DFT results

* manganese cobalt germanide Mn₃Co₄Ge (I4/mmm), biaxial ε_∥ = -0.8%, (100) plane: r²SCAN net magnetization 1.6 μB/atom
* TiNi2B2 (I4/mmm): r2SCAN+rVV10 DOS within ~0.2 eV of E_F 0.540 states/eV per atom
* Be₂GeP₄Sn (I4̄): SCAN0 theoretical band-gap energy 2.4 eV
* AsGa₃InSb₃ (R3m), biaxial ε_∥ = -1.5%, (0001) plane: PET-OMat-S (machine-learned potential) (remark: without LO-TO splitting) highest-frequency Γ mode without LO–TO splitting 238 1/cm
* CaIr₂PSi (I4mm), keeping the CaCo₂SiP lattice: r²SCAN mean nearest-neighbour distance 2.409 angstrom, average distance from the Ir site to its 4 nearest neighbors 2.311 angstrom
* MgCd3Se2S2 (Cmm2): r2SCAN+D3(BJ)-ATM formation energy -1.0 eV/atom
* AsAu₂InS₄ (P1), keeping the InAu₂AsSe₄ lattice: r²SCAN (remark: without LO-TO splitting) highest-frequency Γ mode without LO–TO splitting 356 1/cm
* Ba2Bi3 (Immm), +2% biaxial strain in the (001) plane, other dimensions held: GGA-PBEsol DOS within ~0.2 eV of E_F 0.485 states/eV per atom, elastic strain energy 8.489 meV/atom, mean in-plane stress σ_∥ (positive = tensile) 1.722 GPa
* Al₂Bi₃Ga₃P₂ (R3m): PET-MAD-S 1.6 (machine-learned potential) stiffness matrix element C44 27.52 GPa, Poisson's ratio (Hill) 0.264, polycrystalline longitudinal sound velocity 3.960 km/s, polycrystalline transverse sound velocity 2.243 km/s, Θ_D (elastic) 247.1 K
* AsCa₄ClSSe (I4̄m2), -0.5% [100] uniaxial strain: B3LYP theoretical band-gap energy 2.6 eV
* tetragonal O₃PbTi: QSGW theoretical band-gap energy 4.3 eV
* YGaAl3N5 (Imm2), +0.5% biaxial strain in the (100) plane: PBE0 theoretical minimum direct band gap 3.985 eV
* strontium magnesium antimonide SrMgSb (I4/mmm), pressurized to 2 GPa: GGA-PBEsol lowest zone-centre optic mode frequency (negative when imaginary) 66.62 1/cm
* barium strontium copper oxide BaSr₂Cu₃O₆ (C2/m): GGA-PBEsol atomic volume 14 Å³ per atom
* Ba2ZnAl (P4/mmm): GGA-PBEsol formation energy -0.1 eV/atom
* K5H4Cl (Immm): SevenNet-0 (machine-learned potential) lowest zone-centre optic mode frequency (negative when imaginary) 59.03 1/cm
* beryllium mercury zinc telluride BeHg₂ZnTe₄ (R3m): r²SCAN atomic volume 30 Å³ per atom
* calcium thallium aluminum sulfide CaTlAlS₄ (Cmcm), keeping the CaInAlS₄ lattice: HSE theoretical band-gap energy 1.8 eV
* hexagonal WSi2 (P6222), -0.8% uniaxial strain along [11-20]: r²SCAN (remark: without LO-TO splitting) highest-frequency Γ mode without LO–TO splitting 423 1/cm [measured: WSi2 (I4/mmm): highest zone-centre phonon 450 cm⁻¹ (film, Raman scattering)]
* BaZnBO3F (P-6), +3% biaxial strain in the (11-20) plane: GGA-PBEsol lowest zone-centre optic mode frequency (negative when imaginary) 97.04 1/cm, ε_∞ (isotropic average) 3.089, n_avg (long-wavelength limit, mean over directions) 1.758
* AlAsGa₂P₂ (I4̄m2): WC atomic volume 21 Å³ per atom
* Li-Mg-Cu-Sn compound LiMgCuSn (F4̄3m): HISS (remark: without LO-TO splitting) highest-frequency Γ mode without LO–TO splitting 355 1/cm
* ScGaO3 (R32): DD-RSH-CAM+SOC theoretical minimum direct band gap 7.114 eV
* BiSbSTeSe (Cm), +1% biaxial strain in the (100) plane: rVV10 atomic volume 31 Å³ per atom